Simulation summary

At the DFT (PBEsol) level, the (110) surface of SnSi3C2Ge2 [Fmm2] (7.4 Å film) shows a surface energy of 1.08 J/m2. At the PET-MAD-S 1.6 (machine-learned potential) level, a Sn_Bi center in Bi2 Hf3 Zn1 Zr3 [P31m] (substituted fraction x = 1/12) shows a substitution energy E_sub of -0.32 eV. At the r2SCAN+D3(BJ) level, the (001) face of C3 Ta2 Y2 [C2/m] (film thickness 16.3 Å) shows a DOS near EF (about ±0.2 eV) of 0.433 states/eV per atom. At the DFT (PBEsol) level, the (001) face of Cr2 Rh5 [C2/c] (film thickness 16.9 Å) shows a DOS near EF (about ±0.2 eV) of 1.196 states/eV per atom, a spin polarization ratio near the Fermi energy of 6.05 % and a maximum atom-resolved spin moment of 2.233 μB. According to rSCAN, Cr4 Hf1 W1 [F4̄3m] has a DOS near EF (about ±0.4 eV) of 0.990 states/eV per atom. According to DFT (PBEsol), the (100) face of Ge2 Hf1 Ni1 [P4/nmm] (film thickness 5.7 Å) has a DOS near EF (about ±0.2 eV) of 0.598 states/eV per atom. According to vdW-DF-cx, a Bi_Se center (next to 1 Ta and 2 W) in Nb1 Se8 Ta2 W1 [Pmm2] (substituted fraction x = 1/16) has a DOS near EF (about ±0.4 eV) of 0.594 states/eV per atom. At the r2SCAN meta-GGA level, a neutral Agᵢ center in Ag1 Cl3 K1 [C2/c] (supercell size: 30 atoms, reference: pure elements) (remark: doubtful) shows a ΔEf of -0.39 eV. According to r2SCAN meta-GGA, a thin film exposing the (010) face of Ag2 Ba4 N1 (film thickness ~12 Å, plane indexed on the ordered lattice, Ca replacing the outermost Ba atoms) has a DOS near EF (about ±0.2 eV) of 0.786 states/eV per atom. At the r2SCAN meta-GGA level, a neutral Au interstitial in NiAu7 [Fm-3m] (32-atom cell) (remark: doubtful: the average over energy may be far from the value at the Fermi level itself, and can even change the other way) shows a DOS near EF (about ±0.4 eV) of 0.408 states/eV per atom. At the HSE06 hybrid DFT level, the (100) surface of Ag2Ga2SSe3 [C2] (10.9 Å film) shows a conduction band minimum below the vacuum level of 4.43 eV. According to DFT (PBEsol), the (100) face of Ag5 In1 Sr1 [I4̄m2] (film thickness 3.6 Å) has a surface energy of 0.97 J/m2. At the DFT (PBEsol) level, the (110) surface of V3Mo [Cmcm] (9.8 Å film) shows a computed energy gap of 0.00 eV. At the PET-OMat-S (machine-learned potential) level, CoMg3Zn5 [P-62m] shows a Hill-averaged shear modulus GH of 31.20 GPa, a polycrystalline Young's modulus (Hill) of 80.41 GPa, a c11 of 114.6 GPa, a c12 of 51.43 GPa, a c13 of 43.45 GPa and a c33 of 78.26 GPa. Experiment gives MoSSe (P3m1) a band gap of 1.96 eV (film, 1 layer, 13 K, scanning tunnelling spectroscopy). At the HLE17 level, MoSSe [Pmma] shows a computed energy gap of 1.08 eV. At the LDA+SOC level, Au1 Pd1 Sb2 [P3̄m1] (remark: without LO-TO splitting) shows an ω_max(Γ) of 191 cm⁻¹. At the r2SCAN+D3(BJ)-ATM level, a neutral Va_H center in As1 H1 Sr1 [R3m] (supercell of 48 atoms) (remark: doubtful) shows a total spin moment per cell of 0.500 μB and a maximum atom-resolved spin moment of 0.266 μB. At the DFT (PBEsol) level, the (101) face of In1 Pd4 Y5 [P4/mmm] (film thickness 10.3 Å) shows a DOS near EF (about ±0.2 eV) of 0.654 states/eV per atom. At the HSE06 hybrid DFT level, Fe1 Ni1 Pt2 [C2/m] shows a V/N of 13.8 A^3/atom. At the CAM-B3LYP level, Br6 Po1 Rb2 [I4/m] shows a computed maximum gap around the Fermi energy of 6.146 eV and a computed occupied-unoccupied gap of 6.146 eV. According to r2SCAN meta-GGA, a Br_O center in In3 O2 Sc9 [P3̄m1] (substituted fraction x = 1/4) has a substitution energy E_sub of 6.05 eV. At the r2SCAN meta-GGA level, a (100) film of CePd2Si2 (about 8 Å thick, with La for the outermost Ce) (remark: doubtful) shows a work function Φ of 3.86 eV. As measured, Si3N4 (P31c) has a formation enthalpy of -828.9 kJ/mol, or -1.227 eV/atom (α). At the rVV10 level, alpha-Si₃N₄ (remark: doubtful: it includes the strain energy of another functional's geometry) shows an E_f of -1.13 eV atom⁻¹. At the r2SCAN+rVV10 level, the (112̄0) face of C4 Cr2 Nb1 Ta1 [R3̄m] (film thickness 6.1 Å) shows a magnetic moment per atom of 0.68 Bohr magnetons per atom. At the r2SCAN meta-GGA level, the (001) surface of RuSe2 [Pa-3] (9.0 Å film) shows a conduction band minimum below the vacuum level of 4.24 eV. According to r2SCAN meta-GGA, an Ag_Bi center in Bi2 O2 Se1 [I4/mmm] (substituted fraction x = 1/10) has a substitution energy E_sub of 2.31 eV. According to DFT (PBEsol), a neutral Al-on-La antisite (site 1 of 5) in La14YAl [P4/mmm] (32-atom cell, from the pure elements) has a ΔEf of -0.59 eV. According to HSE06 hybrid DFT, the (010) face of Cu1 La1 O3 [Pbcm] (film thickness 19.0 Å) has a computed minimum direct energy gap of 2.289 eV. As measured, Al1 Mn1 (P4/mmm) has a = 2.77, c = 3.54 Å (τ, tetragonally distorted CsCl type). According to DFT (PBEsol), Al1 Mn1 [P4/mmm] has a unit-cell parameter a of 2.733 Å and a unit-cell edge length c of 3.410 Å. At the r2SCAN meta-GGA level, Ge3 Si1 [Cmcm] shows a unit-cell parameter a of 7.938 Å, a b-axis lattice constant of 11.21 Å and a unit-cell edge length c of 3.967 Å. At the r2SCAN meta-GGA level, a S_O center (site 1 of 4) in O8 Si3 Zn2 [C2/m] (substituted fraction x = 1/24) shows a unit-cell parameter a of 11.54 Å, a b-axis lattice constant of 2.781 Å, a unit-cell edge length c of 9.622 Å, a mean distance between the dopant and its 3 nearest neighbours of 2.194 Å and a ΔV_atom/V_atom of 2.670 %. According to r2SCAN meta-GGA, a thin film exposing the (100) face of Ba1 Pd1 Rh1 Sb2 (film thickness ~9 Å, plane indexed on the ordered lattice, Co replacing the outermost Rh atoms) has a magnetic moment per atom of 0.15 Bohr magnetons per atom.